First-principles data

Formula  Symmetry  Case  Theory  Remark  Result  experiment
Na2H4InO4F  P4/nmm  -  r²SCAN  doubtful  hole effective mass m_h* harmonically averaged over directions 5.017 mₑ  -
LaSn  #221  -  HSEsol+SOC  without LO-TO splitting  top zone-centre optical mode 107 cm⁻¹  -
CdAl2Se4  I-4  on the lattice of CdAl2S4  LDA  -  calculated min. direct gap 2.315 eV  CdAl2Se4 (I-4): optical gap 2.95 eV (assuming a direct transition, at room temperature, by optical transmittance and reflectance, on a single crystal)
Ta7Pd6  R-3m  -  PBEsol+DMFT  -  largest long-lived d-shell local moment in the paramagnetic state 0.026 Bohr magnetons; largest instantaneous d-shell moment m_inst 0.839 Bohr magnetons; quasiparticle mass renormalisation 1.012  -
vanadium monoxide  #186  -  PBEsol  -  formation energy -1.8 eV/atom  VO (face-centred cubic, Fm-3m): formation enthalpy -431.8 kJ/mol, or -2.238 eV/atom (298 K)
Ni2In-type SrF2  P63/mmc  at 3 GPa  r²SCAN  -  median optical transition energy 14.54 eV  -
Mg3Hg4Se2Te5  R3m  -  r²SCAN  -  formation energy -0.6 eV/atom  -
AsS  P63mc  -  r²SCAN+D3(BJ)  -  formation energy 0.4 eV/atom  AsS (β, realgar): formation enthalpy -31 kJ/mol, or -0.161 eV/atom (298.15 K)
Mg2ZnO3  #139  (100) in-plane biaxial strain of -1%  MACE-MPA-0 (machine-learned potential)  -  mean atomic volume 10 Å3/atom  -
AgCuHgGeS4  I-4  -  r²SCAN+D3(BJ)  -  calculated min. direct gap 0.336 eV  -
ordered NbReS2.5Te1.5  #156  (0001) in-plane biaxial strain of -2%  rev-vdW-DF2  -  mean atomic volume 20 Å3/atom  -
Ti3Pt2NiSi3  #156  -  PBEsol+DMFT  -  calculated VBM–CBM gap 0.8 eV  -
CsLiO8BrCl  R3m  -  MACE-MPA-0+D3(BJ) (machine-learned potential)  -  lowest optical phonon frequency at Γ (imaginary shown as negative) 29.00 cm⁻¹  -
CrV2ZnN  #123  -  PBEsol+DMFT  -  largest long-lived d-shell local moment in the paramagnetic state 0.768 Bohr magnetons; largest instantaneous d-shell moment m_inst 2.167 Bohr magnetons; quasiparticle mass renormalisation 1.577  -
NbMoCu2Al4  #21  -  PBEsol  doubtful: it relaxed to a cell whose proportions differ from the given one's by over 8%  formation energy -0.2 eV/atom  -
NaLaZr2O6  #15  -  PBEsol  -  calculated VBM–CBM gap 3.8 eV  -